Within HISS, Al3Ga2Sb2As3 (space group Cm, no. 8) ((001) plane strained biaxially by +0.5%) is found to have a cell volume per atom of 25.0 Å³/atom.

Within HSE06, Rh2Pt (space group Immm, no. 71) is found to have a cell volume per atom of 14.0 Å³/atom.

Within PET-OMat-S (machine-learned potential), Tm2In (space group P63/mmc, no. 194) is found to have a cell volume per atom of 27.1 Å³/atom. When it is measured, the volume is 26.58 Å³/atom (diffraction).

Within r2SCAN+D3(BJ), PN2F5 (space group P1, no. 1) is found to have a cell volume per atom of 15.9 Å³/atom.

Within HSEsol, Pd3Cu5 (space group Cmmm) is found to have a cell volume per atom of 12.7 Å³/atom.

Within AM05, CrB-type YGe (ε_[100] = -3.6%, uniaxial) is found to have a cell volume per atom of 21.8 Å³/atom.

Within PBEsol, TaRhPt2 (space group P4/mmm, no. 123) is found to have a cell volume per atom of 15.0 Å³/atom.

PdNi2Ga (space group P4/mmm, no. 123) was studied in TM, where its cell volume per atom equals 12.2 Å³/atom.

Hg4Mg2SeTe5 (space group Cm, no. 8) was studied in r2SCAN, where its cell volume per atom equals 33.7 Å³/atom.

TaRuAs (space group F-43m, no. 216) was studied in r2SCAN, where its cell volume per atom equals 17.4 Å³/atom.

LaYZn2In2 (space group P-3m1, no. 164) was studied in PET-OMAD-S (machine-learned potential), where its cell volume per atom equals 23.4 Å³/atom.

Within HSE06, MgS (space group R3m) is found to have a cell volume per atom of 22.6 Å³/atom. In the lab, MgS (Fm-3m) shows a volume of 17.61 Å³/atom (diffraction).

Zn5S2Se2Te (space group R3m, no. 160) was studied in vdW-DF-C09, where its cell volume per atom equals 22.8 Å³/atom.

Within r2SCAN, Ag2CdGeO4 (space group I-4, no. 82) is found to have a cell volume per atom of 15.0 Å³/atom.

Within GFN1-xTB (tight binding), Ga5AlN6 (space group Cmmm) is found to have a cell volume per atom of 10.9 Å³/atom.

Within HSE06, RbY2TlS4 (space group P-6m2, no. 187) is found to have a cell volume per atom of 26.8 Å³/atom.

Within PET-OMAD-S (machine-learned potential), Ti2TaAl5 (space group Pmmm, no. 47) is found to have a cell volume per atom of 15.7 Å³/atom.

Within BEEF-vdW, LuMoO4Cl (space group P-1, no. 2) is found to have a cell volume per atom of 17.5 Å³/atom.

Within HSE06, TaV2Ga (space group P4/mmm, no. 123) is found to have a cell volume per atom of 14.6 Å³/atom.

Within SevenNet-l3i5 (machine-learned potential), LuGaNb2O8 (space group Cm, no. 8) is found to have a cell volume per atom of 14.1 Å³/atom.

Within PBEsol, AlB2-type ZrB2 (space group P6/mmm) (-0.5% biaxial strain in the (10-10) plane) is found to have a cell volume per atom of 10.0 Å³/atom. Experimentally, unstrained ZrB2 (P6/mmm) has a volume of 10.18 Å³/atom (diffraction).

GaAl2P2As (space group I-4m2, no. 119) ((001) plane strained biaxially by +3%) was studied in PBEsol+D3(BJ), where its cell volume per atom equals 21.4 Å³/atom.

Ga7N3Sb4 (space group R3) was studied in r2SCAN, where its cell volume per atom equals 19.6 Å³/atom.

Within r2SCAN, Ba2Sr2Ag (space group P4/mmm, no. 123) is found to have a cell volume per atom of 53.5 Å³/atom.

Within r2SCAN+rVV10, Pb2MnO3 (space group Immm) (remark: not the ground state) is found to have a cell volume per atom of 15.3 Å³/atom.

Within BEEF-vdW, Ru2Ge (space group Fm-3m, no. 225) is found to have a cell volume per atom of 16.1 Å³/atom.

NbAu2 (space group I4/mmm, no. 139) was studied in BEEF-vdW, where its cell volume per atom equals 18.1 Å³/atom. As measured, NbAu2 (P6/mmm) has a volume of 16.69 Å³/atom (diffraction).

InAl5N4As2 (space group R3, no. 146) was studied in r2SCAN, where its cell volume per atom equals 15.8 Å³/atom.

Within MACE-MPA-0 (machine-learned potential), Sr2Hf3O8 (space group C2/m, no. 12) (4.5 GPa) is found to have a cell volume per atom of 14.8 Å³/atom.

Ti3C (space group R-3c, no. 167) was studied in PBEsol+U, where its cell volume per atom equals 14.9 Å³/atom.

Within HSE06, stannite Cu2CdSnS4 (ε_[100] = +1.2%, uniaxial) is found to have a cell volume per atom of 21.6 Å³/atom.

Within r2SCAN, HfZrO4 (space group Pc, no. 7) ((001) plane strained biaxially by -0.5%) is found to have a cell volume per atom of 11.2 Å³/atom.